Computed values

cubic VLuBa₂O₆ (space group Fm3̄m, No. 225) was studied in HSE06, where its V/N equals 13.7 A^3/atom.

tetragonal PtPd₂Ta (space group P4/mmm, No. 123) was studied in revTPSS, where its V/N equals 15.2 A^3/atom.

Within PET-OMAD-S (machine-learned potential), monoclinic GaTlK₂Se₆ (space group Cm, No. 8) is found to have a V/N of 27.4 A^3/atom.

orthorhombic ordered BeTe₀.₇₅Se₀.₂₅ (space group Amm2, No. 38) (+2% (010) biaxial strain) was studied in AM05, where its V/N equals 22.4 A^3/atom.

cubic BiIn₄Sb₃ (space group P4̄3m, No. 215) was studied in r2SCAN-L, where its V/N equals 36.5 A^3/atom.

tetragonal ZnFe₂Ti₃ (space group P4/mmm, No. 123) was studied in HSE06, where its V/N equals 13.5 A^3/atom.

Within HSE06, cubic Ga₂La (space group Fd3̄m, No. 227) is found to have a V/N of 21.8 A^3/atom. In experiments on Ga2La (P6/mmm), the volume is 23.71 Å³/atom (diffraction).

Within HSEsol, cubic Y₃CuN (space group Pm3̄m, No. 221) is found to have a V/N of 20.8 A^3/atom.

tetragonal AuRuSr₂Si₂ (space group P4̄m2, No. 115) was studied in PBEsol, where its V/N equals 23.2 A^3/atom.

SrMgNiGa (space group R3m) was studied in r2SCAN-L, where its V/N equals 23.1 A^3/atom.

monoclinic InPt₅ (space group C2/m, No. 12) was studied in r2SCAN, where its V/N equals 15.9 A^3/atom.

orthorhombic Zr₃HfC₂N₂ (space group Pmmm, No. 47) was studied in r2SCAN+SOC, where its V/N equals 12.4 A^3/atom.